{"compound": "SiSn", "space_group": "P63mc", "system": "-1% biaxial strain in the (0001) plane", "method": "hybrid DFT (HSE06)", "calculated smallest direct gap [eV]": 1.095, "energy relative to the unstrained cell [meV/atom]": 2.695, "mean in-plane stress, positive in tension [GPa]": -1.620}
{"compound": "hexagonal LiO", "system": "-1% uniaxial strain along [11-20]", "method": "DD-RSH-CAM", "calculated smallest direct gap [eV]": 6.982, "measured": "unstrained LiO (P63/mmc): optical gap = 3.0 eV (powder, 295 K, UV/Vis diffuse reflectance)"}
{"compound": "Li4NaNBr2", "space_group": "R-3m", "method": "PBE0-1/3", "calculated smallest direct gap [eV]": 3.849, "shear modulus (Hill average) [GPa]": 21.70, "Young's modulus (Hill average) [GPa]": 53.93, "elastic constant C11 [GPa]": 64.84, "elastic constant C12 [GPa]": 25.37, "elastic constant C13 [GPa]": 16.91}
{"compound": "Na2CsAs", "space_group": "R-3m", "method": "SCAN0", "calculated smallest direct gap [eV]": 1.428}
{"compound": "Al4N3P", "space_group": "P-43m", "method": "hybrid DFT (HSE06)", "calculated smallest direct gap [eV]": 0.721}
{"compound": "CaBaSe2", "space_group": "P63/mmc", "method": "WC", "calculated smallest direct gap [eV]": 2.328}
{"compound": "CuRbTe", "space_group": "P63/mmc", "system": "on the lattice of KCuTe", "method": "hybrid DFT (HSE06)", "calculated smallest direct gap [eV]": 1.869}
{"compound": "ZnSrOTe", "space_group": "P63mc", "system": "-1.5% biaxial strain in the (10-10) plane", "method": "hybrid DFT (HSE06)", "calculated smallest direct gap [eV]": 2.945}
{"compound": "Zn3MgS2Se2", "space_group": "Amm2", "method": "PBEsol+D3(BJ)", "calculated smallest direct gap [eV]": 1.629}
{"compound": "GaInCu2Se2S2", "space_group": "Fmm2", "system": "-2.25% uniaxial strain along [010]", "method": "hybrid DFT (HSE06)", "calculated smallest direct gap [eV]": 1.166, "measured": "GaInCu2Se2S2 (alloy, I-42d): band gap = 1.56 eV (nanostructure, 295 K, optical absorption)"}
{"compound": "RuNa2O2Cl4", "space_group": "I4/mmm", "method": "DD-RSH-CAM", "calculated smallest direct gap [eV]": 4.680}
{"compound": "rutile SnO2", "system": "at 4.5 GPa", "method": "WC", "calculated smallest direct gap [eV]": 1.214, "measured": "SnO2 (rutile, P42/mnm) at ambient pressure: band gap = 3.8 eV (powder, UV-vis-NIR diffuse reflectance)"}
{"compound": "Cu2SiS3", "space_group": "Cmc21", "method": "HISS", "calculated smallest direct gap [eV]": 3.084, "measured": "Cu2SiS3 (Cc): band gap = 2.56 eV (powder)"}
{"compound": "Ca2SSe", "space_group": "R-3m", "system": "-0.75% uniaxial strain along [0001]", "method": "DFT (r2SCAN)", "calculated smallest direct gap [eV]": 3.399}
{"compound": "AlAs", "system": "-1.5% uniaxial strain along [110]", "method": "RS-DDH", "calculated smallest direct gap [eV]": 2.762, "measured": "unstrained AlAs (cubic, F-43m): smallest direct gap = 2.95 eV"}
{"compound": "Ga5InAs3Sb3", "space_group": "P3m1", "method": "hybrid DFT (HSE06)", "calculated smallest direct gap [eV]": 0.217}
{"compound": "BaMg2O3", "space_group": "Immm", "system": "-2.25% biaxial strain in the (010) plane", "method": "rev-vdW-DF2", "calculated smallest direct gap [eV]": 3.544}
{"compound": "stannite ZnCu2GeS4", "space_group": "I-42m", "method": "r²SCAN50", "calculated smallest direct gap [eV]": 4.746, "measured": "band gap = 2.25 eV (stannite, 300 K, direct)"}
{"compound": "NbRb2CsSe3Te", "space_group": "Cm", "system": "+3% uniaxial strain along [010], other dimensions held", "method": "MS0", "calculated smallest direct gap [eV]": 2.158}
{"compound": "GaZn2CuTe4", "space_group": "I-42m", "method": "r²SCAN0", "calculated smallest direct gap [eV]": 2.553}
{"compound": "Rb2LiIrF6", "space_group": "Fm-3m", "method": "TASK", "calculated smallest direct gap [eV]": 3.170}
{"compound": "TlScLi2S2Se2", "space_group": "P1", "system": "-1.5% uniaxial strain along [010]", "method": "evGW0@r²SCAN", "calculated smallest direct gap [eV]": 3.529}
{"compound": "GaBNAs", "space_group": "P-6m2", "system": "at 0.5 GPa", "method": "PBE0", "calculated smallest direct gap [eV]": 1.295}
{"compound": "Na4RaP2", "space_group": "R-3m", "system": "-2% uniaxial strain along [1-100]", "method": "DFT (PBEsol)", "calculated smallest direct gap [eV]": 0.684}
{"compound": "Al5As4Sb", "space_group": "Imm2", "system": "on the lattice of Ga5As4Sb", "method": "r²SCAN+D3(BJ)-ATM", "calculated smallest direct gap [eV]": 1.192}
{"compound": "γ-TaNO", "method": "r²SCAN+D3(BJ)", "calculated smallest direct gap [eV]": 2.892, "measured": "smallest direct gap = 2.59 eV (powder, optical)"}
{"compound": "CdSe", "space_group": "R3m", "system": "on the lattice of CdS", "method": "r²SCAN+SOC", "calculated smallest direct gap [eV]": 1.277, "measured": "unstrained CdSe (hexagonal, P63mc): band gap = 1.7 eV"}
{"compound": "CdHg3Zn2S6", "space_group": "P3m1", "method": "hybrid DFT (HSE06)", "calculated smallest direct gap [eV]": 1.209}
{"compound": "CsRbH4N2", "space_group": "Pm", "system": "-1.5% biaxial strain in the (001) plane", "method": "hybrid DFT (HSE06)", "calculated smallest direct gap [eV]": 3.335}
{"compound": "SiO2", "space_group": "Pnma", "method": "hybrid DFT (HSE06)", "calculated smallest direct gap [eV]": 8.133, "measured": "SiO2 (P42/mnm): optical gap = 8.75 eV (single crystal, 290 K, optical absorption threshold)"}
{"compound": "CaBi2O6", "space_group": "P-31m", "method": "mBJ", "calculated smallest direct gap [eV]": 2.542}
{"compound": "Ga3PN2", "space_group": "Cmc21", "method": "DFT (PBEsol)", "calculated smallest direct gap [eV]": 1.796}